HgAl2Se2 [R-3m] was studied in vdW-DF3-opt2, where its mean atomic volume equals 27.2 Å3/atom. RbGaTe$_2$ [#140] was studied in HSE, where its mean atomic volume equals 35.2 Å3/atom. Within r²SCAN, Y3FeGe3 [C2/m] is found to have a mean atomic volume of 21.1 Å3/atom. AcSeBr [#14] was studied in r²SCAN+rVV10, where its mean atomic volume equals 35.6 Å3/atom. ZrVO4 [I41/a] was studied in r²SCAN+U, where its mean atomic volume equals 10.7 Å3/atom. Within r²SCAN, V$_{40}$C$_{16}$S [#1] (spin-paired calculation) is found to have a mean atomic volume of 10.6 Å3/atom. Within r²SCAN, Th$_3$Pd$_2$Ge$_4$ [#12] is found to have a mean atomic volume of 22.0 Å3/atom. Within r²SCAN, YMgFe$_4$ [#216] is found to have a mean atomic volume of 15.7 Å3/atom. Li$_4$Sn$_3$Se$_8$ [#166] was studied in r²SCAN, where its mean atomic volume equals 23.6 Å3/atom. Within r²SCAN, Zr$_7$Ir$_2$Te$_2$ [#44] is found to have a mean atomic volume of 22.2 Å3/atom. cubic zinc peroxide was studied in r²SCAN, where its mean atomic volume equals 9.6 Å3/atom. Y2C electride [R-3m] was studied in r²SCAN, where its mean atomic volume equals 23.2 Å3/atom. Experimentally, it has a volume of 22.71 Å³/atom (diffraction).